First-principles data

| Compound | Symmetry | System | experimental value | Method | Remark | Result |
|---|---|---|---|---|---|---|
| Zr2MgAl | Pmmm | - | - | PBEsol | - | heat of formation -0.20 eV/atom |
| hcp Zn | P6_3/mmc | initial structure: hcp | volume 15.21 Å³/atom (diffraction) | r2SCAN | - | average volume per atom 14.4 Å³/atom |
| Ba3Mg3AsP2H3 | R3 | - | - | HSE06 | - | calculated E_g^dir 2.941 eV |
| CuAuAgIn2 | P3m1 | - | - | MACE-MPA-0 (machine-learned potential) | - | second-order elastic constant C44 17.74 GPa; VRH Poisson's ratio 0.410; longitudinal wave speed c_L in a polycrystal 2.978 km/s; polycrystalline transverse sound velocity 1.164 km/s; Debye temperature (elastic) 143.7 K |
| Ba | Cmcm | - | - | MS1 | - | density of states N(E) averaged over approximately E_F ± 0.2 eV 1.261 states/eV per atom; Fermi velocity averaged over the Fermi surface 2.913 10⁵ m/s |
| In4B2As3Sb3 | P3m1 | - | - | PET-MAD-S 1.6 (machine-learned potential) | without LO-TO splitting | highest phonon wavenumber at q = 0 (without LO–TO splitting) 644 1/cm |
| Mg2YSi2 | P4/mmm | - | - | WC | without LO-TO splitting | highest phonon wavenumber at q = 0 (without LO–TO splitting) 482 1/cm |
| Ti2CdN | Cmcm | - | - | r2SCAN | - | density of states N(E) averaged over approximately E_F ± 0.2 eV 0.639 states/eV per atom |
| Ga2AlB3N2P4 | Cm | - | - | r2SCANh | - | calculated bandgap 1.00 eV |
| AlPGeS | P3m1 | lattice fixed to that of AlPSiS | - | vdW-DF3-opt1 | - | frequency of the lowest Γ-point optical mode (negative values denote imaginary frequencies) 77.32 1/cm |
| RbNaPtH2 | R3m | - | - | PBEsol | - | static dielectric constant κ 8.2 |
| TiAu5 | Cmmm | P = 15 GPa | - | HSEsol | - | calculated bandgap 0.00 eV |
| BaZn2GeAs | I4mm | - | - | LDA | - | average volume per atom 20.9 Å³/atom |
| Si4GeC3 | P-43m | +1.6% equibiaxial strain in (001), other strain components zero | - | r2SCAN | - | density of states N(E) averaged over approximately E_F ± 0.2 eV 0.100 states/eV per atom; elastic strain energy 7.700 meV per atom; average in-plane stress (tensile positive) 5.908 GPa |
| Na4AuBr2Cl | P2/m | - | - | r2SCAN | without LO-TO splitting | highest phonon wavenumber at q = 0 (without LO–TO splitting) 213 1/cm |
| Sr4SSe3 | P4/mmm | - | - | LDA | - | average volume per atom 28.1 Å³/atom |
| La2Ni2GaAs | P-6m2 | - | - | PBEsol | - | in-plane ρλ product 16.12 10⁻¹⁶ Ω m²; (ρλ)_c 22.02 10⁻¹⁶ Ω m²; VRH Poisson's ratio 0.435; longitudinal wave speed c_L in a polycrystal 3.872 km/s; polycrystalline transverse sound velocity 1.310 km/s; Debye temperature (elastic) 162.3 K |
| MgNiGa | I4mm | - | - | r2SCAN | - | bulk modulus 90 GPa |
| CaNiF6 | R-3 | +4.5% uniaxial strain along [1-100], other dimensions held | - | HSE06 | - | calculated bandgap 4.29 eV |
| Ge7C | Amm2 | - | - | HSE06 | - | frequency of the lowest Γ-point optical mode (negative values denote imaginary frequencies) 58.35 1/cm |
| SnAsS3 | R-3 | - | - | rVV10 | - | conduction-band effective mass 0.37 m₀ |
| high-temperature hexagonal BaAl2O4 | - | -1.5% [1-100] uniaxial strain | unstrained BaAl2O4 (P63): band gap 5.8 eV (approximate) | HSE06 | - | calculated bandgap 5.64 eV |
| ZrTiSi2 | Pmn2_1 | - | - | PBEsol | - | bulk modulus 153 GPa |
| Hg2STe | P-4m2 | (001) in-plane biaxial strain of +1% | - | CHGNet 0.3.0 (machine-learned potential) | - | elastic strain energy 0.251 meV per atom; average in-plane stress (tensile positive) 0.154 GPa |
| WC-type NbN | P-6m2 | +3.6% shear strain between [11-20] and [0001] | unstrained NbN (Fm-3m): band gap 0 eV (a metal, no gap) | HSE06 | - | calculated bandgap 0.00 eV |
| MoRh2 | Immm | - | - | HSE06 | - | average volume per atom 14.0 Å³/atom |
| SnGe2SiO8 | C2/m | - | - | PBEsol | - | directionally averaged long-wavelength refractive index 2.056 |
| Ba2SrMgS4 | Cmmm | - | - | HSE06 | - | calculated bandgap 3.12 eV |
| V4Ta | R-3m | - | - | HSE06 | - | density of states N(E) averaged over approximately E_F ± 0.2 eV 1.260 states/eV per atom |
| La2Sc2Ge2N | I4/mmm | - | - | r2SCAN | - | phonon resistivity ρ_ph perpendicular to c at T = 300 K 159.6 uOhm cm; e-ph resistivity at 300 K (I ∥ c) 202.9 uOhm cm; electron-phonon mass enhancement parameter λ 0.582; electronic mean free path ℓ at 300 K 1.593 nm |
| LiNb3O8 | C2/c | - | LiNb3O8 (P21/c): static permittivity 34 | PBEsol | - | static dielectric constant κ 31.6 |
| ZnCd2S3 | Cmc2_1 | - | - | r2SCAN+D3(BJ) | - | static dielectric constant κ 8.7 |